Calculated properties

ZrIr₂As₂ in I4/mmm, lattice parameters set to ZrCo₂As₂ values
functional: MS-PBEl
density of states N(E) averaged over approximately E_F ± 0.2 eV: 0.645 states/eV per atom

L12 Mn₃Pt, -1.2% uniaxial strain parallel to [110]
functional: DFT-HSE06
density of states N(E) averaged over approximately E_F ± 0.2 eV: 0.415 states/eV per atom
DOS spin polarization near E_F: -35.72 %
largest local spin magnetic moment μ_spin: 4.359 μ_B
ΔE vs. the undeformed cell: 0.616 meV per atom
uniaxial stress (+ tensile, − compressive): -1.052 GPa
experimental value: unstrained Mn3Pt (Pm-3m): ordered moment 3 μB (for Mn, 77 K, neutron powder diffraction)